DFT results

Experiment gives Ti (Im-3m) a volume of 17.68 Å³/atom (298 K, diffraction).
Q: What does SevenNet-l3i5 (machine-learned potential) give for Ti (space group Im-3m)?
A: The volume is 17 Å^3/atom.